First-principles data

[PBEsol] Ca2GeAl in Cmcm: formation energy per atom = -0.5 eV per atom
[SevenNet-l3i5 (machine-learned potential)] Mg3Zn3S2Se4 in Cm: cell volume per atom = 24 Å^3/atom
[HSE06] Sc2TiO5 in Cmc2_1: formation energy per atom = -3.4 eV per atom
[PBEsol] LiScAlBiO6 in R3, -3% axial strain in the [1-100] direction: elastic strain energy = 5.862 meV/atom, uniaxial tensile stress (negative in compression) = -5.766 GPa
[PBEsol] NaCaIrH6 in F-43m: formation energy per atom = -0.6 eV per atom
[r2SCAN] Co2FePd5 in I4/mmm: total magnetic moment per atom = 1.1 μ_B/atom
[HSE12s] BaSn2 in P-3m1: lowest zone-centre optic mode frequency (negative when imaginary) = 85.19 cm⁻¹
[r2SCAN+SOC] Cs2PbF2At2 in I4/mmm, under an applied pressure of 1.5 GPa: cell volume per atom = 33 Å^3/atom
[PET-MAD-S 1.6 (machine-learned potential)] Ta4Pt in Fmmm: cell volume per atom = 17 Å^3/atom
[HSE06] Ge3Si11 in I-4m2, with the lattice vectors of Sn3Si11: computed Eg (direct) = 1.224 eV
[LDA] Ga5N4Sb in R3m (remark: doubtful): density of states within about 0.2 eV of the Fermi energy = 0.136 states/eV per atom
[HISS+SOC] La4Ni3PtBi4 in P-43m: energy of mixing ΔE_mix (reference states: LaNiBi and LaPtBi, both in space group F-43m) = 7.667 meV/atom
[r2SCAN] FeSi-type PdAl (remark: without LO-TO splitting): highest Γ-point phonon frequency = 339 cm⁻¹
[PBE0] KLuO2 in P63/mmc: cell volume per atom = 15 Å^3/atom
[BEEF-vdW] hexagonal close-packed Ti: cell volume per atom = 17 Å^3/atom; vs measured: volume = 17.66 Å³/atom (diffraction)
[r2SCAN] Sr2N2Cl in C2/c (remark: without LO-TO splitting): highest Γ-point phonon frequency = 1265 cm⁻¹